Simulation summary

Sc3In2Te6 (space group C2/m) by LDA (remark: doubtful: it includes the strain energy of another functional's geometry) → E_form -0.9 eV per atom
BaIr8P4 (space group I4/m) by PBEsol → E_form -0.5 eV per atom
Fe5PtPd4 (space group P4/mmm) by PET-OMat-S (machine-learned potential) → E_form -0.1 eV per atom
orthorhombic platinum monosilicide by r2SCAN → E_form -0.7 eV per atom; vs expt.: formation enthalpy -120 kJ/mol (298.15 K)
thortveitite (scandium pyrosilicate) (space group C2/m) by AM05 (remark: doubtful: it includes the strain energy of another functional's geometry) → E_form -3.2 eV per atom
Mg5TiIr6 (space group Immm) by r2SCAN → E_form -0.5 eV per atom
Y2Mo2Ge2C (space group C2/m) by PBEsol → E_form -0.6 eV per atom
Pt3Cu (space group R-3m) by r2SCAN → E_form -0.1 eV per atom
Ti2Ag3AuGa2 (space group P4mm) by HSE06 → E_form -0.1 eV per atom
Sc4AgCu2Ga (space group R-3m) by vdW-DF2 (remark: doubtful: it includes the strain energy of another functional's geometry) → E_form -0.3 eV per atom
Nb3MoN4 (space group Amm2) by r2SCAN → E_form -1.2 eV per atom
SrCaMg4Ag2 (space group Pmm2) by r2SCAN → E_form -0.1 eV per atom